Calculated properties

According to PBE+D3(BJ), ordered In<sub>0.5</sub>Ga<sub>0.5</sub>S<sub>0.25</sub>Se<sub>0.75</sub> (P3m1) (-1% uniaxial strain along [11-20]) has an average volume per atom of 26.0 A^3/atom. According to PBE+D3(BJ), mercuric telluride (HgTe) (F-43m) (+2.4% uniaxial strain along [001]) has an average volume per atom of 35.2 A^3/atom. Experiment gives unstrained HgTe (F-43m) a volume of 34.01 Å³/atom (diffraction). At the PBE level, ZrV<sub>2</sub>Cu<sub>4</sub>Si<sub>6</sub> (I4/mmm) shows an average volume per atom of 13.5 A^3/atom. At the PET-OMat-S (machine-learned potential) level, Si<sub>2</sub>GeO<sub>6</sub> (C222) (+2.4% uniaxial strain along [100]) shows an average volume per atom of 15.0 A^3/atom. At the r2SCAN level, zirconium carbosulfide MAX phase (P6<sub>3</sub>/mmc) shows an average volume per atom of 15.5 A^3/atom. As measured, it has a volume of 15.12 Å³/atom (diffraction). According to PET-OMAD-S (machine-learned potential), ordered Ga<sub>0.6</sub>Al<sub>0.4</sub>As<sub>0.4</sub>Sb<sub>0.6</sub> (R3m) has an average volume per atom of 26.2 A^3/atom. According to PBEsol, ScBiAl<sub>2</sub>O<sub>6</sub> (R3) has an average volume per atom of 10.3 A^3/atom. At the PBE level, ThCr2Si2-type BaPd<sub>2</sub>As<sub>2</sub> shows an average volume per atom of 21.9 A^3/atom.